We ran GGA-PBEsol on Ni4CuSn [C2/m] and found that its electronic density of states near the Fermi level (within about 0.2 eV) is 0.821 states/eV per atom.

We ran GGA-PBEsol on LaCuAg3Si2 [Amm2] (+3% biaxial strain in the (001) plane) and found that its average volume per atom is 18 Å³ per atom.

We ran SCAN+rVV10 on ZrTaRu₂ [P4/mmm] and found that its average volume per atom is 16 Å³ per atom.

When Mg₂ScN [R3̄m] is calculated with r²SCAN, the VRH shear modulus G is 25.70 GPa, the VRH Young's modulus is 67.88 GPa, the C11 is 158.7 GPa, the C12 is 46.61 GPa, the C13 is 21.63 GPa and the C33 is 95.63 GPa.

When Ni₆IrCo [P4/mmm] is calculated with MACE-MPA-0 (machine-learned potential), the average volume per atom is 11 Å³ per atom.

We ran HSE06 on U₂Ru₂Ga [P4/mbm] and found that its calculated energy band gap is 0.0 eV.

We ran LDA on C₂₄H₂₂N₂O₄ [P1̄] and found that its calculated energy band gap is 1.6 eV.

When La2Ni4Sb2CN [C2/m] (+1.5% uniaxial strain along [010], other dimensions held) is calculated with r²SCAN, the mean NN distance is 2.138 Å, the min. N–1NN distance is 1.893 Å and the longest N–neighbour distance in the first coordination sphere is 1.893 Å.

We ran r2SCAN+D3(BJ) on C6HBr2N3O6 [C2] (at 4.5 GPa) and found that its average volume per atom is 12 Å³ per atom. In the lab, C6HBr2N3O6 (C2) at ambient pressure shows a volume of 14.61 Å³/atom (296 K, diffraction).

We ran rev-vdW-DF2 on NbPtS2Se2 [Pm] (at 2 GPa) and found that its average volume per atom is 19 Å³ per atom.

When NaGaO₂ [R3̄m] (keeping the AgGaO₂ lattice) is calculated with TASK, the calculated energy band gap is 3.7 eV.

We ran WC on NbPt₅Pd₂ [I4/mmm] and found that its electronic density of states near the Fermi level (within about 0.2 eV) is 0.958 states/eV per atom.

We ran r²SCAN on RhSn4 [P3121] and found that its average volume per atom is 23 Å³ per atom.

We ran MACE-MPA-0 (machine-learned potential) on PbCrF6 [Fm-3m] and found that its bulk elastic modulus is 32 GPa.

We ran OFR2 on Pt₇Pd [Fm3̄m] (P = 12 GPa) and found that its electronic density of states near the Fermi level (within about 0.2 eV) is 1.735 states/eV per atom.

When CsGa₆ [Pm3̄m] is calculated with vdW-DF2, the average volume per atom is 37 Å³ per atom.